Simulation summary

crystal & symmetry & system & method & result & expt. \\
\hline
Sb3AsTe6 & P21/m & neutral Te vacancy, Te-rich & r2SCAN+rVV10 & defect formation enthalpy ΔH$_{f}$ 1.1 eV & - \\
SeO2 & Pmc21 & - & r2SCAN & high-frequency dielectric constant ε$_{∞}$ (r2SCAN) 3.77 & - \\
Ca$_{3}$Zn$_{3}$Te$_{2}$O$_{12}$ garnet & - & ion: Mn2+, site: Ca & r2SCAN+U, scaled to measurement & E$_{em}$(Mn²⁺) from r²SCAN+U 2.37 eV & - \\
Ni$_{2}$Pt & C2/c & - & r2SCAN & mass density 14.04 g/cm³; energy relative to competing phases 16 meV per atom; atomisation energy per atom 5.08 eV per atom; density of states at the Fermi level 1.14 per eV per atom & - \\
Ta19Pt3Zn8 & Cm & - & r2SCAN & G 80 GPa; Young's modulus of elasticity 210 GPa & - \\
magnesium niobate (MgNb$_{2}$O$_{6}$) & P3 & - & HSE06 & theoretical E$_{g}$ 4.9 eV & MgNb2O6 (Pbcn): optical gap = 4.2 eV (single crystal, 15 K, optical absorption edge) \\
hexagonal lanthanum oxysulfide & - & - & HSE06 & theoretical E$_{g}$ 4.1 eV & - \\
Ti$_{5}$Ge$_{4}$ & P6$_{3}$/mcm & - & r2SCAN & K$_{0}$ 140 GPa & - \\